First-principles data

r2SCAN gives δ′-NbN (space group P6₃/mmc, #194) a V/N of 10.7 Å³ per atom. In experiments on NbN (P63/mmc), the volume is 10.55 Å³/atom (diffraction). PBEsol predicts that InGaN2 (space group R-3m) (+3% uniaxial strain along [0001]) has a V/N of 11.1 Å³ per atom. r2SCAN gives alpha-GeTe ((0001) plane strained biaxially by -1%) a V/N of 27.7 Å³ per atom. As measured, unstrained GeTe (Fm-3m) has a volume of 27.16 Å³/atom (diffraction). PET-MAD-S 1.6 (machine-learned potential) gives wurtzite AlN (space group P63mc) a V/N of 10.4 Å³ per atom. In experiments on AlN (P63mc), the volume is 10.43 Å³/atom (diffraction). PBE gives potassium yttrium sulfide (KYS₂) (space group R3̄m, #166) (at a pressure of 2 GPa) a V/N of 25.2 Å³ per atom. In experiments on KYS2 (R-3m) at ambient pressure, the volume is 25.54 Å³/atom (293 K, diffraction). PET-OMAD-S (machine-learned potential) gives Al₃As₂Sb (space group I4̄m2, #119) a V/N of 24.9 Å³ per atom. PET-OMAD-S (machine-learned potential) predicts that intermetallic IrRh (space group P4/mmm, #123) has a V/N of 13.8 Å³ per atom. r2SCAN gives Lu (space group P6₃/mmc, #194) a V/N of 29.0 Å³ per atom. In experiments on it, the volume is 29.69 Å³/atom (diffraction). PBEsol gives Mo (space group Im-3m) a V/N of 15.4 Å³ per atom. Measurements on Mo (Im-3m) find a volume of 15.58 Å³/atom (diffraction). GFN1-xTB (tight binding) gives zinc-blende GaP (space group F-43m) a V/N of 22.5 Å³ per atom. When it is measured, the volume is 20.24 Å³/atom (diffraction). PBEsol predicts that potassium beryllium arsenide (K₄BeAs₂) (space group R3̄m, #166) has a V/N of 33.6 Å³ per atom. In experiments on K4BeAs2 (R-3m), the volume is 34.33 Å³/atom (diffraction). PET-OMAD-S (machine-learned potential) predicts that zinc-blende AlP (ε_[111] = -1%, uniaxial) has a V/N of 20.4 Å³ per atom. PBEsol predicts that intermetallic Ag₃Cu₃Sn₂ (space group P6̄m2, #187) has a V/N of 16.1 Å³ per atom. PBE predicts that tin germanide (SnGe) (space group F4̄3m, #216) has a V/N of 30.0 Å³ per atom. PBEsol gives Ti₂GaC MAX phase (space group P6₃/mmc, #194) a V/N of 13.3 Å³ per atom. PBEsol predicts that intermetallic IrRhPt₂ (space group P3m1, #156) has a V/N of 14.5 Å³ per atom. r2SCAN gives niobium phosphide (NbP) (space group I4₁md, #109) a V/N of 15.9 Å³ per atom. PET-OMAD-S (machine-learned potential) predicts that Ruddlesden-Popper Sr2TiO4 (space group I4/mmm) (at 4 GPa) has a V/N of 13.0 Å³ per atom. In the lab, Sr2TiO4 (I4/mmm) at ambient pressure shows a volume of 13.58 Å³/atom (diffraction). PBE predicts that Ti₂AlN MAX phase (at a pressure of 10 GPa) has a V/N of 12.5 Å³ per atom. PET-OMAD-S (machine-learned potential) gives Cd₂SeS (space group P4̄m2, #115) a V/N of 26.4 Å³ per atom. r2SCAN predicts that intermetallic TiMo (space group Pm3̄m, #221) has a V/N of 15.7 Å³ per atom. PBEsol gives rock-salt ZrC (space group Fm3̄m, #225) (at a pressure of 4 GPa) a V/N of 12.5 Å³ per atom. In the lab, ZrC (Fm-3m) at ambient pressure shows a volume of 12.98 Å³/atom (298 K, diffraction). PBE gives rocksaline MgMoN₂ ((0001) plane strained biaxially by +1%) a V/N of 10.1 Å³ per atom. Experiment gives unstrained MgMoN2 (P63/mmc) a volume of 9.68 Å³/atom (298 K, diffraction). optB88-vdW predicts that tungsten molybdenum carbide (WMoC) (space group I4₁md, #109) has a V/N of 12.4 Å³ per atom.